Simulation summary

formula	space group	case	measured	functional	remark	result
ClFYb	P4/nmm	P = 12 GPa	-	DFT-PBEsol	doubtful: two programs disagree under PBEsol	conduction-band effective mass 0.43 m0
Cd5S4Se	I4/m	-1% axial strain in the [001] direction	-	DFT-HSE06	-	computed E_g^dir 1.367 eV; optical transition energy (median) 5.388 eV
C8H22N2O20	P-1	P = 3 GPa	C8H22N2O20 (P-1): a = 6.237, b = 7.194, c = 10.475 Å (single crystal, 100 K, single-crystal X-ray diffraction, on the paper's own axes)	rVV10	-	cell length a 5.682 Å; lattice constant b 6.986 Å; lattice parameter c 10.22 Å; theoretical density 1.944 g/cm³; mean nearest-neighbor separation 1.135 Å; shortest bond length from C to its first coordination sphere 1.242 Å
L12 InPt3	Pm-3m	+1.6% axial strain in the [110] direction	unstrained InPt3 (Pm-3m): volume 15.86 Å³/atom (diffraction)	MS2	-	mean atomic volume 15.9 A^3/atom
benchrotrene	P2_1/m	P = 2 GPa	-	HSE06+D3	-	largest C–ligand distance in the first coordination shell 1.163 Å; (V − V_0)/V_0 -11.36 %
F2H3NOPbS	P-1	P = 0.5 GPa	-	rVV10	-	mean atomic volume 13.7 A^3/atom
C2PSeZr4	P-6m2	-	-	DFT-PBEsol	-	mean atomic volume 15.7 A^3/atom
Cl6MnTi	R-3	under +3.38% shear between [11-20] and [0001]	-	DFT-HSE06	-	magnetic moment per atom 0.62 μB per atom